Calculated properties

- LaNi4Ga2Al [R-3m, no. 166]: HISS calculated Eg 0.00 eV
- HfSn2Se6 [R-3, no. 148]: HSE06+D3 calculated Eg 1.03 eV
- Ga5Al3Bi8 [Amm2, no. 38], constrained to the Ga5Al3Sb8 lattice: BLYP calculated Eg 0.00 eV
- In4Bi3Sb [I4mm, no. 107]: DFT-r2SCAN (remark: doubtful: it relaxed to a cell whose proportions differ from the given one's by over 8%) calculated Eg 0.00 eV
- HfGaIr2 [Fm-3m]: AM05 calculated Eg 0.00 eV
- Mo3Ru3Ga2 [R3m], +1% biaxial strain in the (0001) plane: optB86b-vdW calculated Eg 0.00 eV
- RbTlHg2Sb2 [P-3m1, no. 164], constrained to the CsTlHg2Sb2 lattice: r²SCANh calculated Eg 0.22 eV
- Na2SeS [P63mc, no. 186], (10-10) in-plane biaxial strain of +1.6%: DFT-HSE06 calculated Eg 1.79 eV
- Ti4Ru3Cu [Fmmm, no. 69]: DFT-r2SCAN calculated Eg 0.00 eV
- NaHg [Cmcm]: DFT-PBEsol calculated Eg 0.00 eV
- In4NPBi2 [P3m1, no. 156]: DFT-HSE06 calculated Eg 0.00 eV
- Zr4TiS5 [C2/m, no. 12]: DFT-PBEsol calculated Eg 0.00 eV
- Ta6AlGa [Amm2, no. 38]: LAK calculated Eg 0.00 eV
- SrZnO2 [Cmcm, no. 63]: mBEEF calculated Eg 2.86 eV [measured: SrZnO2 (Pnma): band gap 3.95 eV (nanostructure, optical absorption edge)]
- 2H-CuAlO2 [P63/mmc], +1.6% uniaxial strain along [11-20]: GW (G0W0@PBEsol) calculated Eg 3.07 eV
- Ta2GaSe2 [R-3m, no. 166], (0001) in-plane biaxial strain of +1.5%: rev-vdW-DF2 calculated Eg 0.00 eV
- FeIrAs [P-62m, no. 189]: TM calculated Eg 0.00 eV
- GaAl4As5 [I-4m2], -1% uniaxial strain along [110]: r²SCAN+rVV10 calculated Eg 1.62 eV
- Co2PtCu [P4mm]: HISS calculated Eg 0.00 eV
- MgSn2Se3 [C2/m, no. 12], Imm2-ordered: DFT-r2SCAN calculated Eg 0.28 eV
- C8H5ClN4 [P-1, no. 2], pressure: 1.5 GPa: HISS calculated Eg 3.85 eV
- CoPdNi4 [C2/m, no. 12], uniaxially strained by -3% along [100]: PBEsol+DMFT calculated Eg 0.00 eV
- TiNbN2 [P4/mmm, no. 123], +1.6% (001) biaxial strain, out-of-plane dimension fixed: DFT (LDA) calculated Eg 0.00 eV
- Hg3Be5S7Se [P3m1], +2.4% biaxial strain in the (10-10) plane: DFT-HSE06 calculated Eg 1.04 eV